First-principles data

* HfGeTe$_{4}$ (space group Cmc2$_{1}$): GLLB-SC calculated smallest direct gap 0.601 eV
* 1T-HfS$_{2}$, 2D form, N = 2 layers: LDA calculated smallest direct gap 1.909 eV
* InAl2P2As (space group P3m1): GLLB-SC calculated smallest direct gap 2.931 eV
* SrH$_{4}$O$_{3}$ (space group Pmc2$_{1}$), 2D form, 1 ML: PBE+D3(BJ) calculated smallest direct gap 4.379 eV
* CdHgS2 (space group R3m): HSE06@PBE calculated smallest direct gap 1.092 eV
* MgZnO2 (space group Pmn21), (100) surface, 5.0 Å film: PBE0@PBE calculated smallest direct gap 4.711 eV [lab value: MgZnO2 (alloy, P63mc): band gap = 4.5 eV (film)]
* rhombohedral Sb$_{2}$Se$_{3}$ (space group R-3m), 2D form, N = 3 layers: r²SCAN+D3(BJ) calculated smallest direct gap 0.378 eV [lab value: bulk Sb2Se3 (orthorhombic, Pnma): smallest direct gap = 1.17 eV (298 K)]
* wurtzite InN (space group P63mc), (10-10) surface, 6.1 Å film: HSE06 calculated smallest direct gap 1.360 eV [lab value: bulk InN (P63mc): band gap = 0.7 eV (300 K, direct)]
* Zn2PBr (space group P3m1), sheet, 2 layers: HSE06 calculated smallest direct gap 0.895 eV
* 1T-PtS$_{2}$, 2D form, N = 2 layers: GLLB-SC calculated smallest direct gap 1.800 eV
* hexagonal La2O2S (space group P-3m1), (11-20) surface, 10.2 Å film: PBE+D3 calculated smallest direct gap 2.541 eV
* Cd$_{3}$MgZn$_{2}$O$_{6}$ (space group P31m), (10-10) face, slab thickness = 15.2 Å: r²SCAN+D4 calculated smallest direct gap 1.140 eV
* Nb$_{2}$Se$_{3}$ (space group P2$_{1}$/m), (010) face, slab thickness = 5.2 Å: PBE calculated smallest direct gap 0.303 eV
* Al$_{2}$BP$_{3}$ (space group I-4m2): PBEsol calculated smallest direct gap 0.892 eV
* tetradymite-type Bi$_{2}$SeTe$_{2}$ (space group R-3m), 2D form, 1 ML: r2SCAN calculated smallest direct gap 1.475 eV [lab value: bulk Bi2SeTe2 (R-3m): band gap = 0.3 eV]
* InGaAlAs$_{3}$ (space group P3m1), (11-20) face, slab thickness = 4.1 Å: PBE calculated smallest direct gap 1.826 eV
* ordered In$_{0.25}$Ga$_{0.5}$Sc$_{0.25}$N (space group P3m1), (11-20) face, slab thickness = 5.0 Å: PBEsol calculated smallest direct gap 1.055 eV
* In$_{2}$BAs$_{3}$ (space group Imm2), (100) face, slab thickness = 3.9 Å: PBEsol calculated smallest direct gap 1.303 eV
* wurtzite MgO, (10-10) face, slab thickness = 11.4 Å: LDA calculated smallest direct gap 2.983 eV [lab value: bulk MgO (rock salt, Fm-3m): band gap = 7.7 eV]
* cubic K$_{3}$Sb: HSE06 calculated smallest direct gap 1.853 eV [lab value: band gap = 1.4 eV (cubic, p-type)]
* InBP2 (space group R3m), (11-20) surface, 7.2 Å film: LDA calculated smallest direct gap 0.698 eV
* hexagonal LaCl$_{3}$, (0001) face, slab thickness = 4.4 Å: HSE06@PBE calculated smallest direct gap 7.264 eV [lab value: bulk LaCl3 (P63/m): optical gap = 6.53 eV (10 K, luminescence excitation spectrum)]
* antifluorite Li$_{2}$Se, (111) face, slab thickness = 3.4 Å: PBEsol calculated smallest direct gap 3.116 eV
* ordered InP$_{0.6}$Sb$_{0.4}$ (space group Imm2), (100) face, slab thickness = 4.3 Å: r²SCAN+D3(BJ) calculated smallest direct gap 1.798 eV
* 3C-SiC, (110) face, H-passivated thin film, t = 7.7 Å: LDA calculated smallest direct gap 2.234 eV [lab value: bulk SiC (3C, F-43m): smallest direct gap = 5.8 eV (X5v-X1c critical point transition, assigned with band calculation, reflectivity)]
* ordered Hg$_{0.25}$Mg$_{0.75}$S$_{0.5}$Te$_{0.5}$ (space group P3m1), (11-20) face, slab thickness = 8.6 Å: WC calculated smallest direct gap 1.838 eV
* corundum-type In2O3 (space group R-3c), (0001) surface, 4.8 Å film: PBEsol calculated smallest direct gap 1.263 eV [lab value: bulk In2O3 (cubic, Ia-3): band gap = 2.8 eV (direct)]
* ordered Ga$_{0.5}$Al$_{0.5}$Sb (space group R3m): LDA calculated smallest direct gap 0.308 eV
* In5PAs4 (space group I-4m2), (100) surface, 4.3 Å film: PBE calculated smallest direct gap 1.447 eV
* LaCoO$_{3}$ (space group R-3c), (11-20) face, slab thickness = 5.4 Å: r2SCAN calculated smallest direct gap 0.487 eV [lab value: bulk LaCoO3 (R-3c): band gap = 0.3 eV]
* ordered Sn$_{0.25}$Si$_{0.75}$ (space group Fmm2), (010) face, H-passivated thin film, t = 4.8 Å: PBEsol calculated smallest direct gap 1.828 eV
* vacancy-ordered double perovskite Cs2SnCl6 (space group Fm-3m), (111) surface, 6.2 Å film: LDA calculated smallest direct gap 2.691 eV [lab value: bulk Cs2SnCl6 (Fm-3m): optical gap = 4.66 eV (diffuse reflectance)]